Simulation summary

SnO (space group Pmn21), sheet, 1 layer
functional: PBE0@PBE
ionization potential: 6.40 eV
lab value: SnO (P4/nmm): ionisation energy = 4.65 eV (film, p-type, measured in air, photoelectron spectroscopy in air)

m-zirconia, (010) surface plane, 7.8 Å film
functional: DFT-PBEsol
ionization potential: 3.67 eV

silica (SiO2) (space group Pna2_1), (100) surface plane, 10.2 Å film
functional: HSE06@PBE
ionization potential: 8.23 eV
lab value: SiO2 (amorphous): ionisation energy = 9.4 eV

roquesite (copper indium sulfide), (110) surface plane, 9.9 Å film
functional: DFT-PBEsol
ionization potential: 4.99 eV
lab value: CuInS2 (I-42d): ionisation energy = 5.05 eV

ordered Sn0.5Si0.5O2 (space group P-42_1m), (100) surface plane, 9.1 Å film
functional: HSE06+D3(BJ)-ATM
ionization potential: 8.65 eV

BiSb3Se2Te4 (space group Pm), free-standing 2D crystal, 1 layer
functional: PBEsol+D3
ionization potential: 5.09 eV

Janus SnSSe (space group P3m1), sheet, 3 layers
functional: PBEsol+D3(BJ)+SOC
remark: doubtful
ionization potential: 6.21 eV

zinc telluride (ZnTe) (space group F-43m), (110) surface plane, 6.6 Å film
functional: DFT-PBE
ionization potential: 5.25 eV
lab value: ionisation energy = 5.76 eV ((110) face)

CdHgSeTe (space group R3m), (11-20) surface plane, 4.5 Å film
functional: PBE+D3
ionization potential: 5.24 eV

beta-silicon nitride, (0001) surface plane, 4.4 Å film
functional: RPBE
ionization potential: 5.69 eV

Hf2ZrS2Se4 (space group Cm), sheet, 2 layers
functional: HSE06@PBE
ionization potential: 6.05 eV

wurtzite MgTe (space group P63mc), (11-20) surface, 13.8 Å film
functional: DFT-r2SCAN
ionization potential: 6.16 eV

GaPSe4 (space group I-4), (100) surface, 12.0 Å film
functional: DFT-PBEsol
ionization potential: 5.86 eV

Cd2AsPO6, sheet
functional: DFT-PBE
remark: doubtful
ionization potential: 7.41 eV

TiPBr, neutral P_Ti in a sheet, 36-atom cell
functional: DFT-HSE06
remark: doubtful
ionization potential: 4.91 eV

Hf3S4Se2, free-standing 2D crystal
functional: DFT-r2SCAN
ionization potential: 6.25 eV